First-principles data

| crystal | space group | experiment | functional | E_f [eV/atom] |
|---|---|---|---|---|
| K3AlF6 | Fm-3m | K3AlF6 (I41/a): formation enthalpy = -3330 kJ/mol (298 K, thermochemical tables) | r2SCAN0 | -3.5 |